{"compound": "NiCoFe (110) surface", "space_group": "I4mm", "system": "3.5 Å film", "method": "PBEsol", "work function [eV]": 4.66}
{"compound": "bcc molybdenum (110) surface", "system": "4.4 Å film", "method": "revPBE", "work function [eV]": 4.23, "measured": "work function = 4.95 eV ((110) face)"}